Computed values

We ran PBEsol on the neutral point defect Ta_Hf in Ta3Hf2C5 in C2/m (30-atom cell, from the pure elements) and found that its formation energy is 0.82 eV. We ran MACE-MPA-0+D3(BJ) (machine-learned potential) on monoclinic HfO2 in P21/c and found that its volume is 11.6 Å³ per atom. As measured, it has a volume of 11.53 Å³/atom (diffraction).